DFT results

NbMoPt₆Zn₄ [I4/mmm, tetragonal]; LDA; energy of formation: -0.56 eV per atom
Al₂NiSi [P6₃/mmc, hexagonal], fixed Mg₂NiSi cell; HISS; density of states within about 0.2 eV of the Fermi level: 0.462 states/eV per atom
beta-MoB [Cmcm], +1.6% biaxial strain in the (001) plane; r2SCAN (remark: without LO-TO splitting); top optical phonon: 713 cm⁻¹
W₂RuNi [Pmm2, orthorhombic]; HSE06; lowest optical phonon at the zone centre (negative if imaginary): 43.45 cm⁻¹
In3GaAs4 [P-4m2], on the lattice of In3GaSb4; PET-OMAD-S (machine-learned potential) (remark: without LO-TO splitting); top optical phonon: 191 cm⁻¹
Sc₂Ru₄BCSi₂ [Amm2, orthorhombic], fixed Sc₂Co₄BCSi₂ cell; r2SCAN; mean distance to the nearest neighbour: 2.141 Å; mean distance from the Ru site to its 4 nearest neighbours: 2.189 Å
bismuth tantalate [I4₁/a, tetragonal]; PET-MAD-S 1.6 (machine-learned potential); volume: 13.2 Å³ per atom [measured: BiTaO4 (Pnna): volume = 13.72 Å³/atom (diffraction)]
Heusler Co2MnGa [Fm-3m], -0.8% uniaxial strain along [110]; MACE-MPA-0 (machine-learned potential) (remark: without LO-TO splitting); top optical phonon: 228 cm⁻¹ [measured: Co2MnGa (Fm-3m): highest zone-centre phonon = 260 cm⁻¹ (film, room-temperature infrared reflectance and transmittance)]